compound & symmetry & case & functional & remark & highest Γ-point phonon frequency [cm⁻¹] & measured \\
\hline
V$_{3}$PtN & Pmmm, orthorhombic & - & MACE-MPA-0 (machine-learned potential) & without LO-TO splitting & 525 & - \\
PdPt$_{5}$Ag$_{2}$ & Immm, orthorhombic & [001] axis strained by +1.6%, remaining dimensions unchanged & EAM (force field) & without LO-TO splitting & 214 & - \\
SrPdF6 & R-3 & - & GGA-PBEsol & without LO-TO splitting & 582 & - \\
Ca$_{2}$Y$_{2}$AgAuTe$_{6}$ & Amm2, orthorhombic & - & GGA-PBEsol & without LO-TO splitting & 178 & - \\
V$_{5}$Cr & P4/mmm, tetragonal & in the unit cell of Ta$_{5}$Cr & r2SCAN meta-GGA & doubtful; without LO-TO splitting & 195 & - \\
ordered Sn$_{0.5}$Si$_{0.125}$Ge$_{0.375}$ & Cm, monoclinic & - & r2SCAN meta-GGA & without LO-TO splitting & 357 & - \\
LaNbO$_{4}$ & F$\bar{4}$3m, cubic & - & SevenNet-0+D3(BJ) (machine-learned potential) & without LO-TO splitting & 922 & LaNbO4 (C2/c): highest zone-centre phonon = 803 cm⁻¹ (at room temperature, by Raman spectroscopy, on a polycrystal) \\
Y2GeC & R-3m & - & GGA-PBEsol & without LO-TO splitting & 449 & - \\
In$_{3}$NAs$_{2}$ & P3m1, trigonal & - & r2SCAN meta-GGA & without LO-TO splitting & 528 & - \\
RbKAgRhH$_{6}$ & P3m1, trigonal & - & GGA-PBEsol & without LO-TO splitting & 1828 & - \\
Cd$_{2}$SnSSe$_{2}$ & P3m1, trigonal & in the unit cell of Cd$_{2}$ZnSSe$_{2}$ & MACE-MPA-0 (machine-learned potential) & without LO-TO splitting & 281 & - \\
CsYSnCl6 & P312 & -0.75% biaxial strain in the (0001) plane & GGA-PBEsol & without LO-TO splitting & 253 & - \\
W2Ta3 & C2/m & - & HSE06 hybrid DFT & without LO-TO splitting & 184 & - \\
In$_{2}$GaN$_{2}$As & P3m1, trigonal & - & r2SCAN meta-GGA & without LO-TO splitting & 597 & - \\
chalcopyrite-type CuPN$_{2}$ & - & [001] axis strained by -3.6%, remaining dimensions unchanged & GGA-PBEsol & without LO-TO splitting & 1020 & - \\
ordered Ag$_{2}$CdIn$_{0.5}$Ga$_{0.5}$ & Cmmm, orthorhombic & - & r2SCAN meta-GGA & without LO-TO splitting & 157 & - \\